DFT results

| Crystal | Symmetry | Theory | Compression modulus [GPa] | observed |
|---|---|---|---|---|
| ScNi4As2 | P42/mnm | r²SCAN | 169 | - |
| Ag2CdSiTe3Se | P1 | r²SCAN | 44 | - |
| MgP2 | Pna21 | r²SCAN | 59 | - |
| body-centered tetragonal lithium boron nitride | - | r²SCAN | 74 | - |
| Ag2AlBO4 | I-4 | r²SCAN | 159 | - |
| Al3Mn4V2 | P-3m1 | r²SCAN | 103 | - |
| chalcopyrite Ga0.5Al0.5As | I-42d | r2SCAN+rVV10 | 76 | - |
| GaRhY | Pnma | r²SCAN | 118 | - |
| gamma-eucryptite (AlLiSiO4) | Pc | r²SCAN | 61 | - |
| Mo2MgO4 | Fd-3m | r2SCAN+U | 158 | - |
| C4S2F12 | P21/c | r2SCAN+D4 | 11 | - |
| MnTeO3 (manganese tellurite) | Pnma | r2SCAN+U | 86 | - |
| MoCoB | Pnma | r²SCAN | 329 | - |
| SnNi5As | P4/mmm | r²SCAN | 179 | - |
| Al3Ti4 | I4/mmm | r2SCAN+rVV10 | 118 | - |
| TiP2 | Pnma | r²SCAN | 137 | - |
| AlSI | Pca21 | r²SCAN | 11 | - |
| HfTe4 | P4/mcc | r2SCAN+rVV10 | 32 | - |
| Cu2Pt3Ti | Cmmm | r²SCAN | 221 | - |
| Ni3Sc2Si4 | Cmce | r²SCAN | 158 | - |
| La4As3 | I-43d | r2SCAN+rVV10 | 68 | - |
| AlBa3S4Cl | Pnma | r²SCAN | 44 | - |
| V5S8 (pentavanadium octasulfide) | C2/m | r²SCAN | 71 | - |
| orthorhombic BaSi2 | Pnma | r²SCAN | 34 | bulk modulus 27.94 GPa (powder, high-pressure X-ray diffraction) |
| TlBiTe2 | R-3m | r2SCAN+rVV10 | 35 | - |
| Co23Zr6 | Fm-3m | r²SCAN | 173 | - |
| Th3YAs4 | Pm-3m | r²SCAN | 101 | - |
| Ba2PI | R-3m | r²SCAN | 28 | - |
| Heusler AlNbCo2 | Fm-3m | r²SCAN | 201 | - |
| NbZrFeO6 | P42nm | r2SCAN+U | 211 | - |
| SrRbCl3 | Pm-3m | r2SCAN+rVV10 | 24 | - |
| AlZn2O2N | Cmc21 | r²SCAN | 164 | - |